Computed values

Calculations on hexagonal PdAu₄Ag in P6̄m2, no. 187 with EAM (force field) yield a volume of 17 Å³ per atom.
Calculations on Mn3CoGe4 in R3 (at 4 GPa) with PET-OMat-S (machine-learned potential) yield a volume of 13 Å³ per atom.
With LDA, we obtain for ringwoodite (dimagnesium silicate) (-1.6% strain applied along the [110] axis) a volume of 9 Å³ per atom. Experiment gives unstrained Mg2SiO4 (Fd-3m) a volume of 9.36 Å³/atom (diffraction).
Calculations on monoclinic Ag₅LaBa₂S₆ in C2/m, no. 12 with CHGNet 0.3.0 (machine-learned potential) yield a volume of 25 Å³ per atom. In experiments on it, the volume is 23.47 Å³/atom (diffraction).